Computed values

Crystal; Space group; System; Functional; Remark; Result; measured
Al4TeSe2S; P3m1; -; PBE+D3(BJ); -; lowest optical phonon at the zone centre (negative if imaginary) 23.37 cm⁻¹; -
monoclinic Pb2SO5; C2/m; -1% equibiaxial strain in (001); HSE06@PBE; -; calculated smallest direct gap 4.552 eV; -
monoclinic CdMnPI; Cm; +1% equibiaxial strain in (001); PBEsol; -; net moment 0.00 μB/atom; -
zinc-blende GaAs; F-43m; -; PBE; -; mean electron mass 0.03 m_e; electron mass = 0.067 m_e (zinc blende, literature value)
cubic Sn3Bi2; Pn-3m; +4.5% [111] uniaxial strain; PBE; -; "lattice constant a 7.327 Å; density 6.555 g/cm³; mean distance to the nearest neighbour 3.168 Å; shortest distance from Bi to its first shell of neighbours 3.165 Å; longest distance from Bi to its first shell of neighbours 3.187 Å; mean transverse strain -2.213 %"; -
Ru2PtNi; P3m1; -; PET-OMat-S (machine-learned potential); -; lowest optical phonon at the zone centre (negative if imaginary) 71.77 cm⁻¹; -
orthorhombic TiVSi4; Amm2; -; PET-OMat-S (machine-learned potential); -; lowest optical phonon at the zone centre (negative if imaginary) 174.4 cm⁻¹; -
monoclinic Na2Zn2O3; P21/c; -3.6% equibiaxial strain in (100); CHGNet 0.3.0 (machine-learned potential); -; "energy relative to the unstrained cell 10.41 meV/atom; mean in-plane stress, positive in tension -3.633 GPa"; -
monoclinic ordered Ge1.5Sn1.5N4; Pm; -; PBE; -; "shortest distance from N to its first shell of neighbours 1.855 Å; longest distance from N to its first shell of neighbours 2.091 Å"; -
orthorhombic BiSbO4; Cmmm; +1.6% equibiaxial strain in (001); PBEsol; -; mean electron mass 0.71 m_e; -
naquite (FeSi); -; +2% (111) biaxial strain, out-of-plane dimension fixed; PBEsol; -; "energy relative to the unstrained cell 14.47 meV/atom; mean in-plane stress, positive in tension 10.45 GPa"; -
tetragonal NbPtSi2; P4/mmm; -; PET-OMat-S (machine-learned potential); -; volume 14.8 Å³/atom; -
ordered GeS0.5Se0.5; -; two-dimensional structure; WC; -; electron affinity 3.40 eV; -
D022 TaAl3; I4/mmm; -; EAM (force field); -; volume 16.8 Å³/atom; volume = 15.75 Å³/atom (293 K, diffraction)
VMn2Al; P42/mmc; -; PBE; doubtful; calculated band gap 0.00 eV; -
rhombohedral InGaZnO4; R3m; +2.4% equibiaxial strain in (0001); SevenNet-l3i5 (machine-learned potential); -; lowest optical phonon at the zone centre (negative if imaginary) 87.02 cm⁻¹; -
cubic MoCo2; Fd-3m; -; r²SCAN+rVV10; doubtful; volume 12.2 Å³/atom; -
rock salt CaS; Fm-3m; -; r2SCAN; -; mean electron mass 0.42 m_e; -
tetragonal TiCoCu2Al8; P422; -; SevenNet-0 (machine-learned potential); without LO-TO splitting; top optical phonon 315 cm-1; -
orthorhombic InTaO4; Cmmm; in the unit cell of InVO4; r2SCAN; -; calculated smallest direct gap 3.227 eV; -
hexagonal AuGaSeTe; P-6m2; in the unit cell of InGaSeTe; PBE+D3; -; density of states within about 0.2 eV of the Fermi level 0.419 states/eV per atom; -
orthorhombic PbGeSSe; Amm2; -; LDA; -; volume 22.6 Å³/atom; -
orthorhombic CrMnTe2; Pmma; orthorhombic Pmma input geometry; MACE-MPA-0 (machine-learned potential); "doubtful: it relaxed to a cell whose proportions differ from the given one's by over 8%; without LO-TO splitting"; top optical phonon 196 cm-1; -
orthorhombic ordered SnS0.5Se0.5; Pmn21; -; vdW-DF-C09; -; hole mass (harmonic mean over directions) 0.251 m_e; -
SnReS4; P-6m2; +3% uniaxial strain along [1-100]; r²SCAN+rVV10; -; density of states within about 0.2 eV of the Fermi level 0.300 states/eV per atom; -
InLiP2O6; C2; -; PBE0@PBE; -; calculated smallest direct gap 4.846 eV; -
CdZnCl4; -; sheet; PBE; -; electron affinity 3.87 eV; -
cubic RbLiTa2O6; Fm-3m; in the unit cell of CsLiTa2O6; PBEsol; -; "mean distance to the nearest neighbour 2.177 Å; mean distance from the Rb site to its 12 nearest neighbours 2.844 Å"; -
monoclinic GeSiN2O; Cm; -3.6% (001) biaxial strain, out-of-plane dimension fixed; PBE; -; calculated smallest direct gap 4.888 eV; -
tetragonal Na2SrPbS4; I-42m; -; MS2; doubtful: it includes the strain energy of another functional's geometry; energy of formation -1.12 eV/atom; -
monoclinic WTa3SeTe7; Pm; -; r²SCAN+rVV10; -; mean distance from the Ta site to its 8 nearest neighbours 2.853 Å; -
monoclinic InGa2Al2Sb5; Cm; -; r2SCAN; -; volume 30.3 Å³/atom; -